Relaxed structures from a DFT study of interstitial Ni in WS2 (P63/mmc)

They can include metastable forms and reference structures, such as a clean host or a free molecule. Learned potentials proposed many of the starting structures, and made any amorphous part.

A periodic cell (NiS36W18, charge +2), relaxed in DD-RSH-CAM with forces of up to 0.24 eV/Å left:
55
Lattice="9.5115 0 0 4.7557 8.2372 0 0 0 12.4942" pbc="T T T"
Ni 3.163 1.832 0.454
S 1.526 0.883 1.618
S 4.814 0.896 1.608
S 7.927 0.92 1.595
S 3.182 3.727 1.607
S 6.347 3.665 1.588
S 9.508 3.665 1.588
S 4.76 6.409 1.593
S 7.926 6.404 1.588
S 11.101 6.412 1.584
W 3.163 1.825 3.137
W 6.348 1.835 3.142
W 9.493 1.833 3.147
W 4.765 4.578 3.141
W 7.923 4.573 3.133
W 11.082 4.581 3.136
W 6.335 7.303 3.146
W 9.509 7.305 3.136
W 12.678 7.318 3.139
S 1.581 0.912 4.691
S 4.758 0.91 4.685
S 7.925 0.913 4.694
S 3.168 3.667 4.683
S 6.347 3.665 4.696
S 9.511 3.669 4.695
S 4.753 6.405 4.694
S 7.932 6.403 4.695
S 11.097 6.406 4.691
S 3.171 1.83 7.809
S 6.351 1.834 7.804
S 9.501 1.832 7.804
S 4.765 4.581 7.805
S 7.926 4.576 7.818
S 11.087 4.582 7.803
S 6.337 7.309 7.804
S 9.513 7.308 7.802
S 12.679 7.318 7.814
W 1.565 0.904 9.343
W 4.787 0.901 9.342
W 3.175 3.696 9.343
W 7.93 0.92 9.363
W 6.346 3.665 9.366
W 9.517 3.663 9.364
W 4.761 6.407 9.363
W 7.931 6.414 9.364
W 11.098 6.408 9.365
S 3.172 1.829 10.799
S 6.344 1.823 10.908
S 9.506 1.824 10.908
S 4.753 4.58 10.911
S 7.927 4.576 10.913
S 11.095 4.579 10.914
S 6.334 7.318 10.908
S 9.514 7.318 10.912
S 12.679 7.319 10.914

A periodic cell (NiS36W18, charge +2, net moment 2 μB), relaxed in DD-RSH-CAM with forces of up to 0.18 eV/Å left:
55
Lattice="9.5115 0 0 4.7557 8.2372 0 0 0 12.4942" pbc="T T T"
Ni 3.115 1.807 0.39
S 6.358 3.673 1.643
S 9.51 3.662 1.64
S 7.926 6.406 1.64
S 11.1 6.41 1.636
S 1.486 0.856 1.692
S 4.816 0.902 1.656
S 7.927 0.924 1.652
S 3.19 3.727 1.658
S 4.763 6.405 1.653
W 3.162 1.825 3.213
W 6.351 1.848 3.199
W 9.486 1.843 3.216
W 4.777 4.575 3.201
W 7.932 4.578 3.188
W 11.08 4.579 3.191
W 6.341 7.291 3.217
W 9.506 7.305 3.191
W 12.676 7.317 3.193
S 4.76 0.916 4.74
S 3.172 3.666 4.74
S 11.095 6.406 4.744
S 1.582 0.914 4.755
S 7.92 0.914 4.756
S 6.36 3.671 4.754
S 9.515 3.677 4.756
S 4.751 6.402 4.757
S 7.943 6.402 4.757
S 3.173 1.831 7.746
S 6.364 1.835 7.745
S 4.772 4.592 7.745
S 11.076 4.589 7.744
S 9.513 7.297 7.744
S 9.495 1.83 7.753
S 7.926 4.575 7.77
S 6.333 7.306 7.752
S 12.678 7.318 7.771
W 1.561 0.902 9.28
W 4.802 0.894 9.268
W 7.931 0.918 9.316
W 3.175 3.712 9.268
W 6.343 3.662 9.31
W 9.518 3.66 9.312
W 4.761 6.409 9.316
W 7.929 6.415 9.312
W 11.093 6.405 9.315
S 3.195 1.843 10.697
S 6.337 1.823 10.854
S 9.515 1.825 10.859
S 4.749 4.574 10.854
S 7.924 4.574 10.861
S 11.098 4.572 10.859
S 6.339 7.325 10.859
S 9.511 7.323 10.859
S 12.676 7.317 10.867

A periodic cell (NiS36W18, charge +2, net moment 2 μB), relaxed in HSE06 with forces of up to 0.16 eV/Å left:
55
Lattice="9.5115 0 0 4.7557 8.2372 0 0 0 12.4942" pbc="T T T"
Ni 3.14 1.82 0.422
S 6.346 3.663 1.646
S 9.512 3.663 1.649
S 7.928 6.405 1.648
S 1.53 0.883 1.658
S 4.799 0.89 1.654
S 7.93 0.92 1.654
S 3.171 3.715 1.655
S 4.761 6.407 1.654
S 11.1 6.408 1.651
W 3.164 1.826 3.203
W 6.347 1.835 3.2
W 9.497 1.836 3.208
W 4.763 4.577 3.202
W 7.923 4.573 3.194
W 11.082 4.578 3.204
W 6.339 7.305 3.207
W 9.506 7.306 3.202
W 12.679 7.319 3.201
S 1.587 0.918 4.741
S 4.757 0.918 4.734
S 7.924 0.917 4.749
S 3.172 3.662 4.737
S 6.348 3.665 4.747
S 4.754 6.406 4.75
S 7.932 6.403 4.75
S 11.1 6.411 4.748
S 9.509 3.67 4.75
S 3.17 1.829 7.762
S 6.353 1.833 7.753
S 9.5 1.831 7.756
S 4.766 4.583 7.754
S 7.926 4.575 7.768
S 11.085 4.582 7.753
S 6.337 7.31 7.756
S 9.513 7.306 7.753
S 12.681 7.32 7.767
W 1.571 0.907 9.284
W 4.784 0.905 9.281
W 7.931 0.92 9.306
W 3.176 3.691 9.282
W 6.345 3.664 9.303
W 9.519 3.663 9.303
W 4.761 6.41 9.305
W 7.932 6.414 9.303
W 11.1 6.409 9.303
S 3.179 1.832 10.774
S 6.337 1.825 10.847
S 9.514 1.826 10.848
S 4.751 4.575 10.847
S 11.099 4.574 10.847
S 6.338 7.326 10.847
S 9.513 7.323 10.847
S 7.925 4.575 10.85
S 12.679 7.32 10.853
